Computed values

| Compound | Space group | System | measured | Functional | Remark | Ionization potential (IP) [eV] |
|---|---|---|---|---|---|---|
| GeSi2 | P3m1 | (11-20) surface, 5.9 Å film, hydrogen-capped | - | HSE06@PBE | - | 5.16 |
| SnPbBr4 | - | 2D sheet | - | DFT-PBE | - | 6.54 |
| GeSb2SeTe3 | R3m, #160 | 2D sheet, 1 layer | - | HSE03 | doubtful | 4.45 |
| LaSO | Cmce, #64 | (1 1 0) facet, 10.9 Å film | - | DFT-PBE | - | 3.69 |
| Bi2Te2S | R-3m, #166 | 2D sheet, 2 layers | - | PBE+D3(BJ) | - | 5.08 |
| Y2O3 | R-3c | (0001) surface, 7.5 Å film | - | PBE0@PBE | - | 5.82 |
| AuGaSeTe | R3m | (11-20) surface, 6.4 Å film | - | DFT-PBEsol | - | 4.95 |
| NaGe2N3 | Cmc21, #36 | (1 1 0) facet, 15.1 Å film | - | HSE06@PBE | - | 5.54 |
| α-tin monosulfide | - | 2D sheet, 1 layer | SnS (Pnma): ionisation energy 4.71 eV (single crystal, 300 K, XPS) | DFT (r2SCAN) | - | 4.79 |
| BaLi2Si | Pmmn, #59 | (1 0 0) facet, 9.3 Å film | - | PW91 | - | 2.42 |
| 3C-silicon carbide | F-43m, #216 | (1 1 0) facet, 4.6 Å film, hydrogen-capped | - | revPBE | - | 5.21 |
| AlIn2Sb3 | P3m1, #156 | (11-20) facet, 4.5 Å film | - | DFT-PBEsol | - | 4.93 |
| hafnium silicate | F-43m, #216 | (1 1 0) facet, 5.9 Å film | - | hybrid DFT (HSE06) | - | 8.90 |
| Ag4BrClI2 | I4mm, #107 | 2D sheet, 2 layers | - | PBE0@PBE | doubtful | 7.55 |
| Pb2ZrTiO6 | Amm2 | (010) surface, 12.0 Å film | - | DFT-PBEsol | - | 5.49 |
| hexagonal sodium phosphide | - | (0001) facet, 13.3 Å film | - | HSE03 | - | 2.91 |
| 1T-hafnium diselenide | P-3m1, #164 | 2D sheet, 1 layer | - | DFT (LDA) | - | 5.70 |
| Si3CGe2 | P3m1 | (11-20) surface, 3.6 Å film | - | DFT-PBEsol | - | 4.94 |
| lithium niobite | P63/mmc, #194 | (11-20) facet, 7.3 Å film | - | DFT-PBE | - | 3.06 |
| orthorhombic germanium monosulfide | - | 2D sheet, 3 layers | GeS (orthorhombic (GeS-type, Pnma)): ionisation energy 5.7 eV (photoemission) | HSE03 | - | 5.18 |
| titanium dioxide | - | slab cut parallel to the (101) plane, about 10 Å thick, with S for the outermost O | - | DFT (LDA) | - | 7.29 |
| vanadium tetrafluoride | - | 2D sheet | - | PBE+U | - | 9.31 |
| ordered Hf0.75Ti0.25S2 | P-3m1, #164 | 2D sheet, 2 layers | - | DFT-PBE | - | 6.34 |
| NaK2Cl3 | I4/mmm, #139 | (1 1 0) facet, 12.4 Å film | - | DFT-PBE | - | 6.24 |